Computed values

crystal	symmetry	case	theory	remark	result	experiment
AgSb₂F₁₂	P1̄, No. 2	+0.8% isotropic strain within the (001) plane	r2SCAN+D3(BJ)	-	first-shell Ag bond distance (max.) 2.141 Å; lattice strain Δd/d0 of the (001) planes -0.653 %	-
C₆H₈Br₄Hg₂N₂	P1̄, No. 2	-	optB88-vdW	-	me* 1.62 mₑ	-
Ga5P2AsSb2	I-4m2	-3% biaxial strain in the (001) plane	r2SCAN meta-GGA	doubtful	me* 0.09 mₑ	-
CaMgO₂	Pmmn, No. 59	-	HSE06 hybrid DFT	-	computed energy band gap 5.92 eV	-
C₃H₅NSe₂	P1̄, No. 2	with the lattice vectors of C₃H₅NS₂	DD-RSH-CAM	-	computed direct band gap 4.067 eV	-
CO₂	Pbcn, No. 60	-	HSE06+D3	-	computed energy band gap 8.33 eV	-
InSnBi	Fddd	-	DFT (PBEsol)	-	density of states within about 0.4 eV of the Fermi energy 0.514 states/eV per atom	-
beta-SnS	Cmcm, No. 63	under uniaxial strain of +1.6% in the [010] direction, other dimensions fixed	HSEsol	doubtful: the k-points may have missed a band edge, or a crossing of bands	computed direct band gap 1.131 eV	unstrained SnS (Pnma): smallest direct gap 1.23 eV (20 K, photoreflectance)
Sc2VAsO8	I-4	+2% uniaxial strain along [001]	HSE06 hybrid DFT	-	computed energy band gap 4.30 eV	-
ordered Hf₀.₅Zr₀.₅Ag₂	Immm, No. 71	with the lattice vectors of HfZrZn₄	r2SCAN meta-GGA	-	density of states within about 0.2 eV of the Fermi energy 0.598 states/eV per atom	-
Ru₂NiCu₂Al₅	Cm, No. 8	-	r2SCAN+rVV10	-	V/N 14.1 Å3/atom	-
MoGaOF₂	P4/mmm, No. 123	-	SevenNet-l3i5 (machine-learned potential)	-	elastic modulus C11 148.8 GPa; elastic modulus C12 32.77 GPa; elastic modulus C13 64.30 GPa; elastic modulus C33 255.5 GPa; elastic modulus C44 13.33 GPa	-
Sn₃CuAg₂	R3̄c, No. 167	-	r2SCAN meta-GGA	-	incompressibility 75 GPa	-
SrCrO₂	P4/mmm, No. 123	-	DFT (PBEsol)	not the ground state	incompressibility 120 GPa	-
OsRuFe₂P₄	Pm, No. 6	-	r2SCAN meta-GGA	-	ΔEf -0.43 eV atom⁻¹	-
MoSnPtTe₆	Cm, No. 8	-	r2SCAN meta-GGA	-	density of states within about 0.2 eV of the Fermi energy 0.611 states/eV per atom	-
CaAgTeI	R3̄m, No. 166	-	r2SCAN+D3(BJ)	-	computed energy band gap 2.43 eV	-
ZrMnO₄	P2₁/c, No. 14	at 6 gigapascals	r2SCAN meta-GGA	-	first-shell O bond distance (max.) 2.116 Å; ΔV/V0 -2.650 %	-
HfTiSe2Te2	P-3m1	-	PBEsol+DMFT	-	computed energy band gap 0.00 eV	-
AgGaP₂Se₆	P3̄1c, No. 163	+1% isotropic strain within the (0001) plane	r2SCAN+D3(BJ)	-	strain-induced change in total energy 1.808 meV/atom; mean in-plane normal stress in the tension-positive convention 1.284 GPa	-
C₁₄H₁₂Cl₆Si₂	P1̄, No. 2	at 1 gigapascals	r2SCAN+D3(BJ)	doubtful: the cell isn't fully relaxed	me* 2.14 mₑ	-
Hf₂Zr₂Pt₃Au	Fmm2, No. 42	-	DFT (PBEsol)	-	V/N 18.5 Å3/atom	-
2H-BaNiO3	P63/mmc	-2% biaxial strain in the (11-20) plane	PET-OMAD-S+D3(BJ) (machine-learned potential)	-	strain-induced change in total energy 6.977 meV/atom; mean in-plane normal stress in the tension-positive convention -4.636 GPa	-
AuSn₄InSb₄	P2, No. 3	-	DFT (PBEsol)	-	density of states within about 0.2 eV of the Fermi energy 0.493 states/eV per atom	-